{"formula": "Al2AsSb", "sg": "R3m, no. 160", "xc": "LDA", "remark": "without LO-TO splitting", "highest zone-center phonon frequency [cm⁻¹]": 365}
{"formula": "TaWRu3Co3", "sg": "P4mm, no. 99", "xc": "MACE-MPA-0 (machine-learned potential)", "remark": "without LO-TO splitting", "highest zone-center phonon frequency [cm⁻¹]": 225}
{"formula": "fluorite-type CoSi2", "sg": "Fm-3m, no. 225", "xc": "MACE-MPA-0 (machine-learned potential)", "remark": "without LO-TO splitting", "highest zone-center phonon frequency [cm⁻¹]": 316}
{"formula": "Zn5HgSTe5", "sg": "Cm, no. 8", "xc": "PET-OMat-S (machine-learned potential)", "remark": "without LO-TO splitting", "highest zone-center phonon frequency [cm⁻¹]": 239}
{"formula": "MgNi2Si", "sg": "P63/mmc, no. 194", "xc": "SevenNet-l3i5 (machine-learned potential)", "remark": "without LO-TO splitting", "highest zone-center phonon frequency [cm⁻¹]": 381}
{"formula": "Pb4HgS4Se", "sg": "Cm, no. 8", "xc": "PET-OMat-S (machine-learned potential)", "remark": "without LO-TO splitting", "highest zone-center phonon frequency [cm⁻¹]": 294}
{"formula": "Ce2NiZrO6", "sg": "Fm-3m, no. 225", "xc": "SevenNet-0 (machine-learned potential)", "remark": "without LO-TO splitting", "highest zone-center phonon frequency [cm⁻¹]": 826}
{"formula": "wurtzite BP", "sg": "P63mc", "case": "-1% biaxial strain in the (0001) plane", "xc": "GFN1-xTB (tight binding)", "remark": "without LO-TO splitting", "highest zone-center phonon frequency [cm⁻¹]": 807, "measured": "unstrained BP (zinc blende, F-43m): highest zone-centre phonon 794 cm⁻¹ (300 K, Raman scattering)"}